First-principles data

LDA gives NbSn2S6 (space group P-3m1) a density of states N(E) averaged over approximately E_F ± 0.4 eV of 0.231 states/eV per atom.
HSE03 predicts that the (11-20) ordered In0.5Ga0.5Sb surface (space group P3m1) (d_slab = 6.7 Å) has a conduction band minimum below the vacuum level of 4.31 eV.
PBEsol gives Mg3STe2 (space group P3m1) an a-axis length of 4.354 angstrom and a length of lattice vector c of 10.76 angstrom.
When bulk Ge2SSe (alloy, Pnma) is measured, the smallest direct gap is 1.38 eV (polarised absorption and photoreflectance). HSE06@PBE predicts that a sheet of Ge2SSe (space group P21/m) (2 layers) has a calculated minimum direct band gap of 1.821 eV.
LDA predicts that Ag2Cu3NiSn2 (space group Amm2) (remark: doubtful: it includes the strain energy of another functional's geometry) has a formation energy of 0.07 eV atom⁻¹.
PBE gives the (100) Cu2Zn surface (space group I4/mmm) (d_slab = 5.3 Å) (remark: doubtful: it includes the strain energy of another functional's geometry) a surface energy per unit area of 1.21 J/m^2.
PBE gives Hf4Sn2SiGeO16 (space group Pmmm) an average electron effective mass of 0.35 m_0.
PBE gives the (110) VNiP surface (space group F-43m) (d_slab = 3.8 Å) (remark: doubtful: it includes the strain energy of another functional's geometry) a surface energy per unit area of 1.56 J/m^2.
PBE gives neutral hydrogen in an interstitial position (H(i)) in ordered In0.625Ga0.375N (space group P-4) (simulation box of 32 atoms) a largest displacement magnitude among host-lattice atoms of 0.199 angstrom.
PBEsol predicts that the (010) CuAl3 surface (space group C2/m) (d_slab = 4.2 Å) has an electron work function of 4.44 eV.
PBE gives a neutral vacancy on the aluminum sublattice (V(Al)) in InGa2AlO6 (space group R3) (simulation box of 40 atoms) a total spin moment m_s of the cell of 3 μB and a maximum site-projected spin moment of 0.416 μB.
PBE gives a neutral S vacancy in TaSTe (space group I-4m2) (24-atom cell) (remark: doubtful) a density of states N(E) averaged over approximately E_F ± 0.4 eV of 0.655 states/eV per atom.